DFT results

[PBEsol] Co3 Ni1 Si8 (space group C2/m), ε_[010] = +0.5%, uniaxial: cell volume per atom = 12.6 A^3/atom
[HSE06] Cd1 Cl3 Cs1 (space group Pm3̄m), cell parameters taken from CsCdBr₃: theoretical E_g^dir = 3.011 eV; vs experimental value: unstrained Cd1 Cl3 Cs1 (P63/mmc): optical gap = 4.75 eV (optical absorption)
[PBEsol] Ge2Sb2Te5 (space group Cm), +2.4% uniaxial strain along [010]: cell volume per atom = 30.5 A^3/atom
[PBEsol] Ba2 O6 Pb1 Zr1 (space group Fm3̄m): lattice parameter a = 8.442 angstrom, calculated density = 7.387 g/cm3, average nearest-neighbor distance = 2.260 angstrom
[PBEsol] BaCaHfZrO6 (space group I-4): theoretical E_g^dir = 3.892 eV
[LDA] Al1 Ga2 O6 Sc1 (space group Cm): theoretical E_g^dir = 3.494 eV
[r²SCAN+rVV10] Ba2TiPbO6 (space group Amm2): theoretical E_g^dir = 1.652 eV
[LDA] TeSe5 (space group C2), +1% biaxial strain in the (010) plane: theoretical band gap = 0.16 eV
[HSE06@PBE] Be2 Ge1 Li2 S1 (space group P4mm): theoretical E_g^dir = 1.488 eV
[r²SCAN] Nb3Ta3PtAl (space group R3): lattice parameter a = 7.317 angstrom, unit-cell parameter c = 8.960 angstrom, calculated density = 12.51 g/cm3, average nearest-neighbor distance = 2.650 angstrom, minimum first-shell coordination distance d_min of Pt = 2.871 angstrom, maximum distance from Pt to its first-shell neighbors = 2.906 angstrom
[PBEsol] Fe1 Mn1 Pd5 Pt1 (space group Pmmm) (remark: doubtful): magnetization M = 1.08 Bohr magnetons per atom
[PBEsol] N2 Si1 Zn1 (space group P3m1): elastic stiffness constant C13 = 90.85 GPa, elastic stiffness constant C33 = 401.6 GPa, elastic stiffness constant C44 = 73.02 GPa
[MACE-MPA-0 (machine-learned potential)] Heusler ZrCu₂Al (space group Fm3̄m): bulk elastic modulus = 135 GPa
[HSE06] In1 N4 Sc2 Y1 (space group I4/mmm): theoretical E_g^dir = 1.748 eV
[revTPSS] spinel Mg₂GeO₄: cell volume per atom = 10.1 A^3/atom; vs experimental value: volume = 10.01 Å³/atom (diffraction)
[PBE+D3(BJ)] gamma-GaSe (space group R3m), -3% biaxial strain in the (0001) plane: low-frequency dielectric constant = 9.9; vs experimental value: unstrained GaSe (ε, P-6m2): static permittivity = 9.54 (in the basal plane, infrared reflectivity)
[LDA] CdO (space group Fm-3m): v_L (polycrystal) = 5.389 km/s, transverse wave speed c_T in a polycrystalline solid = 2.658 km/s, Debye temperature from elastic constants = 382.1 K; vs experimental value: Debye temperature = 255 K (NaCl structure, diffraction, neutral-atom scattering factors, X-ray Debye-Waller factors)
[PBE+D3(BJ)] As1 P1 Sn1 Zn1 (space group P3m1): theoretical band gap = 0.00 eV
[r²SCAN] C1 N4 Nb4 Ta1 (space group Amm2), at a pressure of 4 GPa: maximum distance from N to its first-shell neighbors = 2.264 angstrom, ΔV/V_0 = -1.198 %
[PBEsol] wurtzite GaN (space group P63mc), +2% uniaxial strain along [1-100]: cell volume per atom = 11.5 A^3/atom; vs experimental value: unstrained GaN (P63mc): volume = 11.52 Å³/atom (diffraction)
[PBEsol] defect chalcopyrite CdGa₂Se₄, +3% isotropic strain within the (001) plane: m_e* = 0.13 m0; vs experimental value: unstrained CdGa2Se4 (I-4): electron mass = 0.14 m_e (single crystal, 13 K, analysis of measured exciton spectra)
[PBE] Al1 Cu1 (space group R3̄m), ε_[0001] = +1.2%, uniaxial: density of states N(E) averaged over approximately E_F ± 0.2 eV = 0.307 states/eV per atom, ⟨v_F⟩ = 9.394 10⁵ m/s
[PBEsol] O2 Pd1 Sr1 (space group P4/mmm), cell parameters taken from BaPdO₂: average nearest-neighbor distance = 2.224 angstrom, mean Sr-site bond distance (CN = 8) = 2.778 angstrom
[PET-OMat-S (machine-learned potential)] P6 Ta5 (space group P6₃/mcm): cell volume per atom = 16.8 A^3/atom